First-principles data

formula & symmetry & experimental value & method & remark & result \\
\hline
monoclinic Sr₂Cu₂HfSe₅ & C2/m, No. 12 & - & MACE-MPA-0 (machine-learned potential) & without LO-TO splitting & highest Γ-point phonon frequency 187 cm⁻¹ \\
hexagonal YZn₃P₃ & P6₃/mmc, No. 194 & - & HSE06 & - & calculated electronic band gap 0.9 eV \\
BeCu2GeTeSe3 & P1 & - & HSE06 & - & enthalpy of mixing ΔH_mix from the I-4 end members BeCu₂GeTe₄ and BeCu₂GeSe₄ 14.48 meV/atom \\
tetragonal CaAu₂Si₂ & I4/mmm, No. 139 & volume = 18.70 Å³/atom (diffraction) & HISS & - & V/N 19 Å3/atom \\